Calculated properties

## orthorhombic AuRbSe (No. 63), biaxial ε_∥ = +4.5%, (001) plane
r2SCAN results
volume: 34.9 A^3/atom
measured: unstrained AuRbSe (Cmcm): volume 31.76 Å³/atom (diffraction)

## monoclinic AlGa₂InS₆ (No. 8)
PBE+D3 results
volume: 20.3 A^3/atom

## rhombohedral GaInSe₂ (No. 160), under uniaxial strain of +4.5% in the [11̄00] direction
r2SCAN+rVV10 results
volume: 27.5 A^3/atom

## orthorhombic FeMoB (No. 69), biaxial ε_∥ = +3%, (001) plane
SevenNet-0 (machine-learned potential) results
volume: 11.3 A^3/atom

## monoclinic NbTa₅C₆ (No. 12)
PBEsol results
volume: 11.0 A^3/atom

## rutile IrO₂, biaxial ε_∥ = +1.5%, (001) plane
SCAN results
volume: 10.8 A^3/atom
measured: unstrained IrO2 (P42/mnm): volume 10.68 Å³/atom (diffraction)

## monoclinic CaBaSb₄ (No. 6), biaxial ε_∥ = -2%, (100) plane
PBEsol results
volume: 30.2 A^3/atom

## trigonal ScGe₂SbTe₅ (No. 156), biaxial ε_∥ = +2%, (0001) plane
rev-vdW-DF2 results
volume: 29.8 A^3/atom

## rhombohedral Zr₃Hf₂N₅ (No. 166)
PET-MAD-S 1.6 (machine-learned potential) results
volume: 12.0 A^3/atom

## hexagonal Co₄ScSi (No. 187)
PBE results
volume: 13.0 A^3/atom

## monoclinic Si₆C₅Ge (No. 8)
PET-OMAD-S (machine-learned potential) results
volume: 11.8 A^3/atom

## orthorhombic Sn₈AuCo (No. 21)
SevenNet-0 (machine-learned potential) results
volume: 24.6 A^3/atom

## monoclinic MoTaHfC₃ (No. 12)
PBE results
volume: 11.3 A^3/atom

## cubic AgYCs₂F₆ (No. 225)
WC results
volume: 19.3 A^3/atom

## α-quartz SiO2 (P3221)
rigid-ion Morse (force field) results
volume: 12.7 A^3/atom
measured: volume 12.56 Å³/atom (298 K, diffraction)

## CdSnO3 (R32)
MACE-MPA-0 (machine-learned potential) results
volume: 13.4 A^3/atom